Computed values

Calculations on Au₄Ga₃Bi₃ (P3m1) (ε_biax = +0.5% in the (0001) plane) with PBEsol yield a D(E) averaged from about 0.2 eV below to about 0.2 eV above EF of 0.385 states/eV per atom, a strain energy of 0.399 meV atom⁻¹ and a mean in-plane stress σ∥ (positive = tensile) of 0.473 GPa.
With PBEsol, we obtain for MgSc₃Ni₂ (P4/mmm) a D(E) averaged from about 0.2 eV below to about 0.2 eV above EF of 0.787 states/eV per atom.
With PBEsol, we obtain for Ag₈Li (P3̄m1) (-1.5% axial strain in the [0001] direction) a mean atomic volume of 16.4 Å³ per atom.
With SevenNet-l3i5 (machine-learned potential), we obtain for LuBiO₂ (R3̄m) (-0.75% axial strain in the [0001] direction) a mean atomic volume of 17.4 Å³ per atom.
Calculations on Mg₄Nb₂O₉ (P321) (ordered P321 structure with 8% unlike-atom pairs) with HSE06 yield a theoretical E_gap of 3.58 eV.
As measured, Mo6Co7 (R-3m) has a volume of 12.90 Å³/atom (diffraction). With PBEsol, we obtain for μ-Mo₆Co₇ a mean atomic volume of 12.3 Å³ per atom.
With PBEsol, we obtain for Hf₃Cr₂C₂N₃ (R3m) a ΔHf of -0.99 eV per atom.
Calculations on Zr₂Ti₅C₃N₄ (R3m) (ε_biax = +1.2% in the (0001) plane) with PBEsol yield a D(E) averaged from about 0.4 eV below to about 0.4 eV above EF of 0.317 states/eV per atom, a strain energy of 4.746 meV atom⁻¹ and a mean in-plane stress σ∥ (positive = tensile) of 6.183 GPa.
Calculations on CoCu₅ (C2/m) (same cell size and shape as CoNi₅) with MS2 yield a D(E) averaged from about 0.2 eV below to about 0.2 eV above EF of 0.352 states/eV per atom, a spin polarization near EF of -15.52 % and a highest spin magnetic moment among all atomic sites of 1.656 μB.
With HLE16, we obtain for CrRuP (Pnma) (+0.8% biaxial strain in the (001) plane) a highest spin magnetic moment among all atomic sites of 4.005 μB.
In experiments on Ru2B3 (P63/mmc) at ambient pressure, the volume is 9.36 Å³/atom (diffraction). With r2SCAN, we obtain for Ru₂B₃ (P6₃/mmc) (5 GPa) a mean atomic volume of 9.2 Å³ per atom.
Calculations on Cd₂HgO₃ (C2/m) (same cell size and shape as Mg₂HgO₃) with optB88-vdW yield a D(E) averaged from about 0.4 eV below to about 0.4 eV above EF of 0.193 states/eV per atom.
With MACE-MPA-0 (machine-learned potential), we obtain for Pt₃Co₇ (Amm2) (remark: without LO-TO splitting) a highest Γ-point phonon frequency of 219 cm^-1.
Calculations on MnAu₂Ag₆ (P1̄) (+1% axial strain in the [100] direction) with PBEsol yield a net magnetization of 0.47 μB/atom.
With MACE-MPA-0 (machine-learned potential), we obtain for Ti₂Ni₂Zn₃ (C2/m) a G_VRH of 44.46 GPa, a Hill-averaged Young's modulus of 118.0 GPa, a ν (Hill average) of 0.327, a longitudinal sound speed in the polycrystalline material of 4.995 km/s, a S-wave velocity of the polycrystalline material of 2.534 km/s and a θD from elastic constants of 350.7 K.
Calculations on Li₂BaCd₂Ge₂ (R3̄m) (+1% axial strain in the [11̄00] direction) with CHGNet 0.3.0 (machine-learned potential) yield a strain energy of 0.162 meV atom⁻¹ and a uniaxial stress (tension positive) of 0.225 GPa.
With HSE06, we obtain for LiScPb₂O₆ (R3) (same cell size and shape as LiTiPb₂O₆) a theoretical min. direct gap of 2.223 eV.
In experiments on unstrained CsPbBr3 (Pm-3m), the volume is 40.45 Å³/atom (diffraction). With PET-MAD-S 1.6 (machine-learned potential), we obtain for cubic perovskite CsPbBr₃ (+1% axial strain in the [110] direction) a mean atomic volume of 42.0 Å³ per atom.
Calculations on W₂Ti (Cmcm) with PBEsol yield a D(E) averaged from about 0.2 eV below to about 0.2 eV above EF of 0.851 states/eV per atom.
Experiment gives HgS (hexagonal, P3121) a band gap of 2.0 eV (300 K). With vdW-DF-cx, we obtain for HgS (P6₃/mmc) a theoretical E_gap of 0.00 eV.
Calculations on Pd₃PtNi₆ (Pm) (ordered Pm structure with 54% unlike-atom pairs) with r2SCAN yield a D(E) averaged from about 0.4 eV below to about 0.4 eV above EF of 0.888 states/eV per atom, a spin polarization near EF of -65.31 % and a highest spin magnetic moment among all atomic sites of 1.010 μB.
With PBEsol, we obtain for CdScAlS2Te2 (C2) a theoretical E_gap of 1.67 eV.
Calculations on Ta₃Pd (Cmmm) (8 GPa) with HSE06 yield a theoretical E_gap of 0.00 eV.
With PBEsol, we obtain for CaNiO (P4₂/mmc) (same cell size and shape as CaNiN) a B0 of 107 GPa.